- rhombohedral CuAlTi<sub>2</sub>O<sub>6</sub> in R3: MACE-MPA-0 (machine-learned potential) formation energy -2.7 eV per atom
- orthorhombic Sr<sub>8</sub>Pt<sub>3</sub>Au<sub>5</sub>As<sub>8</sub> in Amm2: PBE formation energy -1.0 eV per atom
- monoclinic Pt<sub>2</sub>Ni<sub>3</sub> in C2/m: PBE formation energy -0.1 eV per atom
- monoclinic Hg<sub>2</sub>P<sub>3</sub>Cl in C2/c: PBEsol formation energy -0.2 eV per atom
- trigonal In<sub>3</sub>GaAs<sub>4</sub> in P3m1: r2SCAN formation energy -0.4 eV per atom
- orthorhombic disilicon dinitride oxide in Cmc2<sub>1</sub>: PBE (remark: doubtful: it includes the strain energy of another functional's geometry) formation energy -1.6 eV per atom; vs expt.: formation enthalpy = -888 kJ/mol (powder, 298.15 K, Knudsen-cell mass spectrometry)
- monoclinic Pt<sub>4</sub>Pd in C2/m: PBEsol formation energy 0.0 eV per atom
- monoclinic Bi<sub>2</sub>Se<sub>2</sub>S in P2/m: PET-OMat-S+D3(BJ) (machine-learned potential) formation energy -0.4 eV per atom
- triclinic In<sub>4</sub>Ga<sub>2</sub>As<sub>3</sub>P<sub>3</sub> in P1: WC (remark: doubtful: it includes the strain energy of another functional's geometry) formation energy -0.2 eV per atom
- orthorhombic Si<sub>2</sub>CGe in Pmn2<sub>1</sub>: PBEsol formation energy 0.2 eV per atom
- triclinic In<sub>5</sub>GaAs<sub>2</sub>P<sub>4</sub> in P1: AM05 (remark: doubtful: it includes the strain energy of another functional's geometry) formation energy -0.2 eV per atom
- monoclinic WMoSeTe<sub>3</sub> in Pm: r²SCAN+rVV10 (remark: doubtful: it includes the strain energy of another functional's geometry) formation energy -0.3 eV per atom
- Pb<sub>2</sub>Sn<sub>2</sub>SeS<sub>5</sub>, sheet: LDA formation energy -0.4 eV per atom
- α-SnO in P4/nmm, sheet, 1 layer: MACE-MPA-0 (machine-learned potential) (remark: doubtful: it includes the strain energy of another functional's geometry) formation energy -1.3 eV per atom
- monoclinic PtPdGeSi in P2<sub>1</sub>/m: PBEsol (remark: doubtful: it includes the strain energy of another functional's geometry) formation energy -0.6 eV per atom
- orthorhombic PtNiGe<sub>2</sub> in Pmc2<sub>1</sub>: PBEsol formation energy -0.4 eV per atom
- hexagonal Zr<sub>2</sub>AlN in P6<sub>3</sub>/mmc: PBEsol (remark: doubtful: it includes the strain energy of another functional's geometry) formation energy -1.3 eV per atom
- orthorhombic ZrTiN in Cmmm: LDA (remark: doubtful: it includes the strain energy of another functional's geometry) formation energy -1.6 eV per atom
- tetragonal ThCo<sub>2</sub>Si<sub>2</sub> in I4/mmm: r2SCAN (remark: doubtful: it includes the strain energy of another functional's geometry) formation energy -0.7 eV per atom
- hexagonal tungsten mononitride in P6<sub>3</sub>/mmc: PBEsol formation energy -0.4 eV per atom; vs expt.: WN (δ, WC-type, P-6m2): formation enthalpy = -24.5 kJ/mol (298 K)
- ScInGaAlN4 in P2/m: MACE-MPA-0 (machine-learned potential) formation energy -0.7 eV per atom
- BaHf2O6Sr in I-42m, #121: MACE-MPA-0 (machine-learned potential) formation energy -3.5 eV per atom
- tetragonal Ta<sub>8</sub>B<sub>3</sub>C in P422: MACE-MPA-0 (machine-learned potential) formation energy -0.4 eV per atom
- SnSi2S2O4 in P1: PBE+D3 formation energy -1.8 eV per atom
- orthorhombic CoNiGe<sub>2</sub> in Pmc2<sub>1</sub>: rev-vdW-DF2 (remark: doubtful: it includes the strain energy of another functional's geometry) formation energy -0.3 eV per atom
- WMoGe2Si2 in Amm2: PBE formation energy -0.2 eV per atom
- TiMoCo2Si2 in Pmn21: SevenNet-0 (machine-learned potential) formation energy -0.7 eV per atom
- orthorhombic Rb<sub>2</sub>KB<sub>2</sub>Ta<sub>3</sub>O<sub>12</sub> in Amm2: LDA (remark: doubtful: it includes the strain energy of another functional's geometry) formation energy -3.0 eV per atom
- rhombohedral TiAl<sub>3</sub>O<sub>6</sub> in R3: optB88-vdW (remark: doubtful: it includes the strain energy of another functional's geometry) formation energy -3.4 eV per atom
- KNa5Sb2 in P3m1: LDA formation energy -0.4 eV per atom
- NbWSe3Te in P3m1: rVV10 formation energy -0.5 eV per atom
- vacancy-ordered double perovskite Cs2SnBr6 in Fm-3m: PBEsol formation energy -1.4 eV per atom